First-principles data

With r2SCAN+U+rVV10, we obtain for α-MnMoO4-type chromium(III) vanadate a bulk modulus of 167 GPa. In the lab, CrVO4 (orthorhombic CrVO4-type (phase III), Cmcm) shows a bulk modulus of 63 GPa (300 K, high-pressure powder XRD).
With r²SCAN, we obtain for LiCuZrTe3 (space group C2/m) a net magnetization of 0.00 Bohr magnetons per atom.
Calculations on Tm3Ir2Cd (space group P4/mmm) with r²SCAN yield a volume of 20.8 Å³/atom.
Calculations on Fe₅Ni₇ (space group #12) with r²SCAN yield a bulk modulus of 195 GPa.